DFT results

Crystal  Symmetry  System  observed  Functional  Remark  Result
COS  R3m, #160  -  COS (R3m): highest zone-centre phonon 2004 cm⁻¹ (film, 65 K, infrared transmission at normal incidence)  LDA  without LO-TO splitting  ω_max(Γ) 2035 1/cm
MnCu4S5  I-4  +2% biaxial strain in the (001) plane, other dimensions held  -  PBEsol  doubtful: the smearing may have much effect on the result  total magnetic moment per atom 0.1 μB per atom
ZrSeTe  P2₁/m, #11  -  -  vdW-DF-C09  -  mean density of states in a window of roughly ±0.4 eV centred on EF 0.216 states/eV per atom
Hf₂PtS₂Se₄  Cm, #8  -  -  r2SCAN+D3(BJ)  doubtful  harmonic mean of the directional hole effective masses 0.420 m_e
Pt₂S₃Te  P3m1, #156  -  -  r2SCAN+rVV10  -  mean density of states in a window of roughly ±0.2 eV centred on EF 0.127 states/eV per atom
Zr2Mo2CN3  Imm2  -  -  PBEsol  -  lattice constant a 2.981 Å; b-axis lattice constant 11.51 Å; unit-cell edge length c 5.204 Å; crystal density 7.970 g/cm^3; avg. NN distance rNN 2.176 Å
A15 Nb₃Au  -  -3% biaxial strain parallel to (111)  unstrained Nb3Au (Pm-3n): volume 17.56 Å³/atom (diffraction)  PBEsol  -  volume 17 A^3/atom
VSn₄  I-42m, #121  +2% uniaxial strain parallel to [100]  -  PBEsol+DMFT  -  max. long-lived d moment (PM state) 0.920 μB; maximum instantaneous local moment of a d shell 2.136 μB; quasiparticle mass enhancement 1.681
Hf₅Sb₄  I4/m, #87  -  -  r2SCAN  -  ΔHf -0.5 eV/atom
Ta₄MoTe₁₀  R3m, #160  -  -  rVV10  -  mean density of states in a window of roughly ±0.4 eV centred on EF 0.615 states/eV per atom
In₄GaAsSb₄  Imm2, #44  (001) biaxial strain, ε∥ = +1.6%, ε⊥ = 0  -  PET-OMat-S (machine-learned potential)  -  E_strained − E_unstrained 4.537 meV atom⁻¹; average of the two in-plane principal stresses (tension taken as positive) 1.312 GPa
CaLaCo₄As₄  P4/mmm, #123  -  -  HSE06  -  incompressibility 99 GPa